Q: What does rev-vdW-DF2 give for Ni3Pd3Cd2 (P-3m1) (2 + 2 superlattice) (remark: doubtful: it includes the strain energy of another functional's geometry)?
A: The E_f is 0.0 eV atom⁻¹.

Q: What does r²SCAN give for monoclinic AsBa2SbSn (P2_1/m, no. 11)?
A: The E_f is -1.0 eV atom⁻¹.

Q: What does r²SCAN give for WCo5 (Cmmm) (remark: doubtful: it includes the strain energy of another functional's geometry)?
A: The E_f is 0.2 eV atom⁻¹.

Q: What does OFR2 give for orthorhombic GeLaNiSn (Cmcm, no. 63) (remark: doubtful: it includes the strain energy of another functional's geometry)?
A: The E_f is -0.8 eV atom⁻¹.

Q: What does r²SCAN give for Y4Zn2MgAl (P4/mmm) (2 + 2 superlattice)?
A: The E_f is -0.4 eV atom⁻¹.

Task: estimate the PBEsol result for CoPtNiSi3 (R3m).
Answer: E_f -0.4 eV atom⁻¹

Q: What does r²SCAN give for HfRuGe (P-6m2)?
A: The E_f is -0.6 eV atom⁻¹.

Task: estimate the r²SCAN result for HgAsP (Pbcm) (2 + 2 superlattice) (remark: doubtful: it includes the strain energy of another functional's geometry).
Answer: E_f 0.1 eV atom⁻¹

Task: estimate the PBEsol result for cubic PbPd3 (Pm-3m, no. 221).
Answer: E_f -0.3 eV atom⁻¹
In experiments on PbPd3 (Pm-3m), the formation enthalpy is -118.4 kJ/mol (high-temperature direct synthesis calorimetry).

Task: estimate the PBEsol result for orthorhombic Cr2InY2 (Cmmm, no. 65).
Answer: E_f 0.1 eV atom⁻¹

Q: What does r2SCAN-L give for USTe (P4/nmm) (remark: doubtful: it includes the strain energy of another functional's geometry)?
A: The E_f is -1.4 eV atom⁻¹.

Task: estimate the r²SCAN result for tetragonal Cr2LuO8Y (I-4m2, no. 119) (1 + 1 superlattice).
Answer: E_f -2.8 eV atom⁻¹

Task: estimate the r²SCAN result for monoclinic CdPb2S2Se2Sn (P2/m, no. 10) (2 + 2 superlattice).
Answer: E_f -0.6 eV atom⁻¹

Q: What does r2SCAN+rVV10+SOC give for tetragonal Pb5S6Sn (P4/mmm, no. 123)?
A: The E_f is -0.6 eV atom⁻¹.

Q: What does MACE-MPA-0 (machine-learned potential) give for monoclinic MoPd4Pt4W (P2_1/m, no. 11) (2 + 2 superlattice)?
A: The E_f is -0.2 eV atom⁻¹.

Q: What does SevenNet-0 (machine-learned potential) give for monoclinic Au5Cu5Sn2 (P2_1, no. 4) (2 + 2 superlattice)?
A: The E_f is 0.0 eV atom⁻¹.

Task: estimate the PBEsol result for cubic Co4SnU (F-43m, no. 216).
Answer: E_f -0.1 eV atom⁻¹

Task: estimate the r²SCAN result for V2CoIrNi2Si6 (Pc) (2 + 2 superlattice).
Answer: E_f -0.4 eV atom⁻¹

Task: estimate the r²SCAN result for monoclinic Ca2MoO8W (P2/c, no. 13) (2 + 2 superlattice).
Answer: E_f -2.8 eV atom⁻¹

Task: estimate the OFR2 result for RbF (Cmcm) (remark: doubtful: it includes the strain energy of another functional's geometry).
Answer: E_f -2.6 eV atom⁻¹
In experiments on RbF (B1, Fm-3m), the formation enthalpy is -557.7 kJ/mol (298.15 K).

Task: estimate the PBEsol result for orthorhombic AuLaO3 (Ama2, no. 40).
Answer: E_f -2.0 eV atom⁻¹

Q: What does r²SCAN give for tetragonal AlReSi (P4/nmm, no. 129)?
A: The E_f is -0.5 eV atom⁻¹.

Task: estimate the r²SCAN result for rhombohedral AsSSc2 (R-3m, no. 166).
Answer: E_f -1.9 eV atom⁻¹

Task: estimate the HSE06 result for orthorhombic Ga2Se3 (Imm2, no. 44).
Answer: E_f -0.7 eV atom⁻¹
Experimentally, Ga2Se3 (phase not stated) has a formation enthalpy of -406 kJ/mol (298 K, emf cell).

Task: estimate the PBEsol result for rhombohedral AlCoGaSc4Zn (R3m, no. 160) (1 + 1 superlattice).
Answer: E_f -0.5 eV atom⁻¹

Task: estimate the PBEsol result for tetragonal CoMoNbTi (P4mm, no. 99).
Answer: E_f -0.2 eV atom⁻¹

Q: What does PET-OMat-S (machine-learned potential) give for tetragonal Fe2Ni3Pt (P4/mmm, no. 123)?
A: The E_f is -0.1 eV atom⁻¹.

Q: What does LDA give for Ta3Ni2 (I4/mmm) (remark: doubtful: it includes the strain energy of another functional's geometry)?
A: The E_f is -0.2 eV atom⁻¹.

Q: What does PBEsol give for monoclinic AgH4Li3S4 (P2, no. 3)?
A: The E_f is -0.6 eV atom⁻¹.

Q: What does r2SCAN+SOC give for trigonal Cu2Ga2HfZr (P-3m1, no. 164) (1 + 1 superlattice)?
A: The E_f is -0.5 eV atom⁻¹.

Task: estimate the PBEsol+D3(BJ) result for Mg2SnSiN4 (Pm) (2 + 2 superlattice) (remark: doubtful: it includes the strain energy of another functional's geometry).
Answer: E_f -0.8 eV atom⁻¹

Task: estimate the PBEsol result for 211 MAX phase AlCV2.
Answer: E_f -0.6 eV atom⁻¹
In experiments on it, the formation enthalpy is -188 kJ/mol (give or take 0.037, at 298 K, from a reaction's equilibrium temperature).